Computed values

a learned potential, on a structure that the potential relaxed and DFT didn't predicts that NaSbSe$_2$ (#8) has a MLIP-relaxed volume (no DFT relaxation) of 25.47 Å³ per atom, an energy of formation ΔE$_f$ from a machine-learned interatomic potential at the geometry optimized with that potential rather than DFT of -0.705 eV atom⁻¹ and a MLIP energy above competing phases (MLIP-relaxed structure, no DFT relaxation) of 32 meV atom⁻¹.
a learned potential, on a structure that the potential relaxed and DFT didn't gives CuZnS$_2$ (#160) a MLIP-relaxed volume (no DFT relaxation) of 18.29 Å³ per atom, an energy of formation ΔE$_f$ from a machine-learned interatomic potential at the geometry optimized with that potential rather than DFT of -0.522 eV atom⁻¹ and a MLIP energy above competing phases (MLIP-relaxed structure, no DFT relaxation) of 120 meV atom⁻¹.
a learned potential, on a structure that the potential relaxed and DFT didn't gives La2ZnO4 (P21) a MLIP-relaxed volume (no DFT relaxation) of 15.55 Å³ per atom, an energy of formation ΔE$_f$ from a machine-learned interatomic potential at the geometry optimized with that potential rather than DFT of -3.013 eV atom⁻¹ and a MLIP energy above competing phases (MLIP-relaxed structure, no DFT relaxation) of 180 meV atom⁻¹.
a learned potential, on a structure that the potential relaxed and DFT didn't gives Li7PNF (P1) a MLIP-relaxed volume (no DFT relaxation) of 12.19 Å³ per atom, an energy of formation ΔE$_f$ from a machine-learned interatomic potential at the geometry optimized with that potential rather than DFT of -1.056 eV atom⁻¹ and a MLIP energy above competing phases (MLIP-relaxed structure, no DFT relaxation) of 92 meV atom⁻¹.
a learned potential, on a structure that the potential relaxed and DFT didn't gives LaScO$_3$ (#63) a MLIP-relaxed volume (no DFT relaxation) of 13.06 Å³ per atom, an energy of formation ΔE$_f$ from a machine-learned interatomic potential at the geometry optimized with that potential rather than DFT of -3.818 eV atom⁻¹ and a MLIP energy above competing phases (MLIP-relaxed structure, no DFT relaxation) of 115 meV atom⁻¹. In the lab, LaScO3 (Pnma) shows a volume of 13.31 Å³/atom (diffraction).
a learned potential, on a structure that the potential relaxed and DFT didn't predicts that TlPdSb$_2$O$_8$ (#65) has a MLIP-relaxed volume (no DFT relaxation) of 12.19 Å³ per atom, an energy of formation ΔE$_f$ from a machine-learned interatomic potential at the geometry optimized with that potential rather than DFT of -1.154 eV atom⁻¹ and a MLIP energy above competing phases (MLIP-relaxed structure, no DFT relaxation) of 51 meV atom⁻¹.
a learned potential, on a structure that the potential relaxed and DFT didn't predicts that ZrBeAl2 (P4/mmm) has a MLIP-relaxed volume (no DFT relaxation) of 15.44 Å³ per atom, an energy of formation ΔE$_f$ from a machine-learned interatomic potential at the geometry optimized with that potential rather than DFT of -0.386 eV atom⁻¹ and a MLIP energy above competing phases (MLIP-relaxed structure, no DFT relaxation) of 74 meV atom⁻¹.
a learned potential, on a structure that the potential relaxed and DFT didn't gives NaAlSnO4 (P-6) a MLIP-relaxed volume (no DFT relaxation) of 10.39 Å³ per atom, an energy of formation ΔE$_f$ from a machine-learned interatomic potential at the geometry optimized with that potential rather than DFT of -2.478 eV atom⁻¹ and a MLIP energy above competing phases (MLIP-relaxed structure, no DFT relaxation) of 64 meV atom⁻¹.
a learned potential, on a structure that the potential relaxed and DFT didn't predicts that Li6PN (P-6m2) has a MLIP-relaxed volume (no DFT relaxation) of 11.57 Å³ per atom, an energy of formation ΔE$_f$ from a machine-learned interatomic potential at the geometry optimized with that potential rather than DFT of -0.525 eV atom⁻¹ and a MLIP energy above competing phases (MLIP-relaxed structure, no DFT relaxation) of 104 meV atom⁻¹.
a learned potential, on a structure that the potential relaxed and DFT didn't predicts that NiN$_2$H$_6$Br$_2$ (#44) has a MLIP-relaxed volume (no DFT relaxation) of 13.53 Å³ per atom, an energy of formation ΔE$_f$ from a machine-learned interatomic potential at the geometry optimized with that potential rather than DFT of -0.482 eV atom⁻¹ and a MLIP energy above competing phases (MLIP-relaxed structure, no DFT relaxation) of 47 meV atom⁻¹.
a learned potential, on a structure that the potential relaxed and DFT didn't predicts that TlMnO$_2$ (#12) has a MLIP-relaxed volume (no DFT relaxation) of 13.33 Å³ per atom, an energy of formation ΔE$_f$ from a machine-learned interatomic potential at the geometry optimized with that potential rather than DFT of -1.427 eV atom⁻¹ and a MLIP energy above competing phases (MLIP-relaxed structure, no DFT relaxation) of 76 meV atom⁻¹.
a learned potential, on a structure that the potential relaxed and DFT didn't gives Li3CuO2 (C2/m) a MLIP-relaxed volume (no DFT relaxation) of 10.26 Å³ per atom, an energy of formation ΔE$_f$ from a machine-learned interatomic potential at the geometry optimized with that potential rather than DFT of -1.622 eV atom⁻¹ and a MLIP energy above competing phases (MLIP-relaxed structure, no DFT relaxation) of 111 meV atom⁻¹.